When Lu₂C₃N₆ (R32, No. 155) (+0.75% biaxial strain parallel to (101̄0)) is calculated with PET-MAD-S 1.6 (machine-learned potential), the energy relative to the unstrained structure is 0.897 meV/atom and the ⟨σ_∥⟩ (tension positive) is 1.142 GPa.

We ran DFT-r2SCAN on PbMoF6 (R-3m) (on the lattice of BaMoF6) and found that its net spin moment is 0.25 μB per atom.

We ran r²SCAN+SOC on Rb₂Cu₂HfS₄ (C222, No. 21) (ε_[001] = -1.5%, uniaxial) and found that its V/N is 24.0 Å^3/atom.

We ran DFT-PBEsol on In₃GaAs₃Sb (R3m, No. 160) and found that its ΔH_f is -0.18 eV per atom.

When CaNiZn4 (P-6m2) is calculated with DFT-HSE06 (remark: doubtful: it includes the strain energy of another functional's geometry), the ΔH_f is -0.23 eV per atom.

When MgAg₂SnSe₄ (P4̄2m, No. 111) (+3% axial strain along [001] at fixed cross-section) is calculated with MGGAC, the computed min. direct gap is 0.913 eV.

We ran RPA@r²SCAN on ScAl₄N₅ (I4/m, No. 87) and found that its ΔH_f is -1.50 eV per atom.

We ran DFT-HSE06 on Sn₃Si (P4̄m2, No. 115) (remark: doubtful: it includes the strain energy of another functional's geometry) and found that its alloy formation energy referenced to the Fd3̄m phases of silicon and tin is 111.5 meV/atom.

We ran mTASK on InMnGaF₆ (P312, No. 149) ((0001) plane strained biaxially by +3%, remaining dimensions unchanged) and found that its largest local spin magnetic moment μ_spin is 4.750 μ_B.

When YTeCl (P4/nmm, No. 129) is calculated with MS2, the V/N is 25.2 Å^3/atom.

We ran SevenNet-l3i5+D3(BJ) (machine-learned potential) on RhSbSe (P2₁3, No. 198) and found that its V/N is 19.7 Å^3/atom.

When HfTaWMo (Pmmm, No. 47) is calculated with HSEsol (remark: without LO-TO splitting), the highest optical phonon frequency at Γ is 210 cm-1.

We ran DFT-PBEsol on V₃Ni₂ (I4/mmm, No. 139) and found that its V/N is 11.7 Å^3/atom.

We ran r²SCAN+rVV10 on Mg₃VO₄ (P2/c, No. 13) (-3.6% biaxial strain parallel to (100)) and found that its net spin moment is 0.00 μB per atom.

When Sc2InAlN4 (R3m) is calculated with DFT-PBEsol, the single-crystal elastic constant C13 is 99.17 GPa, the single-crystal elastic constant C33 is 439.2 GPa, the single-crystal elastic constant C44 is 120.8 GPa, the polycrystalline Poisson's ratio ν (Hill average) is 0.238, the isotropic aggregate V_P is 8.428 km/s and the shear sound speed (polycrystalline) is 4.943 km/s.

We ran rev-vdW-DF2 on MgLu₃O (Pm3̄m, No. 221) and found that its V/N is 20.5 Å^3/atom.

When HgGaSbTe (R3m, No. 160) is calculated with MS1, the computed energy band gap is 0.00 eV.

When TeAsI (P6₃mc, No. 186) is calculated with TASK, the harmonic average of the effective mass of holes over crystal directions is 0.675 mₑ.

We ran r²SCAN0+SOC on Li₂CdSiSeTe₃ (Cm, No. 8) and found that its computed energy band gap is 2.82 eV.

We ran PBEsol+DMFT on Ba2RuRhGe2 (P-4m2) (+1% uniaxial strain along [100]) and found that its maximum dynamically screened moment of a d shell in the paramagnetic state is 0.055 μ_B, its maximum instantaneous local moment of a d shell is 1.431 μ_B and its quasiparticle mass enhancement is 1.042.

When Ga₃AlN₂P₂ (P3m1, No. 156) is calculated with vdW-DF-C09, the near-Fermi-level density of states (DOS, window half-width ≈ 0.2 eV) is 0.091 states/eV per atom.

We ran PBEsol+D3(BJ) on SrZn₂P₂ (P3̄m1, No. 164) (3 GPa) and found that its computed min. direct gap is 0.989 eV. Experiment gives SrZn2P2 (P-3m1) at ambient pressure a smallest direct gap of 1.89 eV (powder, diffuse reflectance).

When Mg₃CdZn₄Te₈ (P3m1, No. 156) is calculated with DFT-r2SCAN, the theoretical density is 4.866 g/cm3, the average nearest-neighbor distance is 2.695 Å, the unit-cell parameter a is 4.444 Å, the unit cell dimension c is 29.29 Å and the Te-site bond length averaged over the 4 nearest neighbours is 2.731 Å.

When WZ indium(III) arsenide is calculated with vdW-DF2, the lowest Γ-point phonon frequency excluding acoustic modes (imaginary reported as negative) is 37.90 cm-1.

When Ir₂ZnSi (P4/mmm, No. 123) is calculated with SevenNet-0 (machine-learned potential), the V/N is 14.2 Å^3/atom.

When Rb2TiCl4Br2 (I4/mmm) (+2.4% biaxial strain in the (001) plane) is calculated with MS0, the computed min. direct gap is 2.425 eV.

When RbLi₂As (R3̄m, No. 166) is calculated with DFT-PBEsol, the ΔH_f is -0.57 eV per atom.

When Ba2HfS4 (I4/mmm) is calculated with SevenNet-0+D3(BJ) (machine-learned potential), the V/N is 27.2 Å^3/atom.

We ran BEEF-vdW on MgAg₂SnSSe₃ (Cm, No. 8) and found that its computed min. direct gap is 0.175 eV.

When InGaTe₂ (P4/mmm, No. 123) is calculated with DFT-r2SCAN, the V/N is 28.0 Å^3/atom.

When AuAsS2 (P-1) is calculated with DFT-r2SCAN, the direction-averaged optical dielectric constant is 8.424 and the long-wavelength refractive index n_∞ averaged over polarisation directions is 2.902.

When Ca₄MgTe₄S (Immm, No. 71) is calculated with MS-PBEl, the V/N is 30.5 Å^3/atom.